[GW (G₀W₀@LDA)] KNbO3 (Amm2), -1% uniaxial strain along [100]: calculated band gap = 3.9 eV
[GW (G₀W₀@PBE)] Mo2S3Se (Pmm2): calculated band gap = 1.1 eV; vs experiment: Mo2S3Se (alloy, P63/mmc): optical gap 1.79 eV (1 layer, photoluminescence)